DFT results

Compound, Symmetry, System, Method, Remark, Result, measured
trigonal NaNbO2, "P-3m1, trigonal", -, revPBE, -, average DOS within approximately ±0.4 eV of the Fermi level 0.459 states/eV per atom, -
CoAl4, I4/m, -, DFT-PBE, doubtful: it includes the strain energy of another functional's geometry, E_f -0.16 eV atom⁻¹, CoAl4 (phase not stated): formation enthalpy -38.5 kcal/mol (298 K)
LiScO2, P41212, -, RPBE, -, calculated energy gap 4.36 eV, -
tetragonal CuZnO2, "P-4m2, tetragonal", +2% isotropic strain within the (001) plane, DFT (LDA), -, out-of-plane strain normal to (001) -3.610 %, -
orthorhombic Pb2AsTaO6, "Amm2, orthorhombic", -, DFT-PBEsol, -, E_f -1.77 eV atom⁻¹, -
cubic K3FeF6, "Fm-3m, cubic", -, AM05, -, maximum local spin moment 4.146 μ_B, -
Mo2Re2S7Se, P3m1, -, PBE+D3(BJ), -, average DOS within approximately ±0.4 eV of the Fermi level 0.406 states/eV per atom, -
CuAlO2, R3m, at 1.5 GPa, DFT-PBE, -, V/N 11.4 Å³ per atom, CuAlO2 (R-3m) at ambient pressure: volume 10.04 Å³/atom (diffraction)